First-principles data

## potassium peroxide (KO) in P-62m
PBEsol results
calculated energy gap: 2.29 eV

## cubic lanthanum aluminum oxide, -2% biaxial strain in the (001) plane
optB86b-vdW results
calculated energy gap: 3.15 eV
experiment: unstrained LaAlO3 (perovskite, R-3c): band gap = 5.6 eV

## Ni4MgSn in P-6m2, at 10 GPa
revPBE results
calculated energy gap: 0.00 eV

## Cs2PbO3 in Cmcm
AM05 results
calculated energy gap: 1.55 eV

## CuGaSiO4 in Cc, -1% biaxial strain in the (001) plane
r2SCAN+D4 results
calculated energy gap: 0.85 eV

## Zn3Cu3Si2 in Pmmm, at 8 GPa
LDA results
calculated energy gap: 0.00 eV

## zincblende cadmium selenide
GW (G0W0@PBE) results
calculated energy gap: 1.27 eV
experiment: band gap = 1.7 eV (sphalerite, 300 K, direct)

## SnGeSeTe in R3m, +2% uniaxial strain along [0001]
PBE results
calculated energy gap: 0.41 eV

## half-Heusler TaFeSb in F-43m
GW (G0W0@PBE) results
calculated energy gap: 0.58 eV
experiment: band gap = 0.53 eV (room-temperature FTIR reflectance)

## 2H-WSSe
r²SCAN results
calculated energy gap: 0.93 eV
experiment: WSSe (P3m1): optical gap = 1.89 eV (film, 1 layer, 4 K, reflectance contrast and photoluminescence)

## InAlSb2 in Cm
HSE06@PBE results
calculated energy gap: 1.13 eV

## GaAl in P-3m1
LDA results
calculated energy gap: 0.00 eV

## Al4Se3S in P3m1, +1.6% biaxial strain in the (0001) plane
GW (G0W0@PBE) results
calculated energy gap: 2.02 eV

## BST50 (BaSrTi2O6) in Cm
PBE results
calculated energy gap: 2.14 eV
experiment: Ba0.5Sr0.5TiO3 (alloy, Pm-3m): optical gap = 3.96 eV (film)

## NaCl-type mercuric sulfide, on the lattice of CdS
PBE results
calculated energy gap: 0.00 eV
experiment: unstrained HgS (red HgS, P3121): band gap = 2.1 eV

## Cd3HgTe4 in Pm, -3% uniaxial strain along [010]
HSE06@PBE results
calculated energy gap: 0.81 eV
experiment: Cd0.75Hg0.25Te (alloy, F-43m): optical gap = 1.15 eV (film, electrodeposited as x = 0.72, annealed at 300 C with Hg loss, optical absorption)

## GeSSe in Cc
HSE06 results
calculated energy gap: 2.88 eV

## Zn3InAlO6 in R3m
PBEsol results
calculated energy gap: 0.29 eV

## TaNbO5 in Pmn2_1
PBE0@PBE results
calculated energy gap: 4.77 eV

## Co2FeAl in Cmcm
LDA results
calculated energy gap: 0.00 eV

## RuNi in R-3m, -0.8% biaxial strain in the (0001) plane
PW91 results
calculated energy gap: 0.00 eV

## Mg2In2O5 in P6_3/mmc
PBE results
calculated energy gap: 1.43 eV

## CaAuAs in P6_3/mmc
PW91 results
calculated energy gap: 0.00 eV

## strontium titanium oxide (SrTiO3) in R3m
BLYP results
calculated energy gap: 2.22 eV
experiment: SrTiO3 (perovskite, Pm-3m): band gap = 3.3 eV